{"compound": "Mo2S3Se", "space_group": "P-3m1, #164", "system": "neutral Se_{S} (site 2 of 3), 36-atom simulation cell", "expt.": "Mo2S3Se (alloy, P63/mmc): optical gap 1.79 eV (1 layer, photoluminescence)", "method": "DFT-PBE", "theoretical widest DOS gap near the Fermi level E_F [eV]": 0.491, "theoretical energy separation between the highest filled and lowest empty states [eV]": 0.491}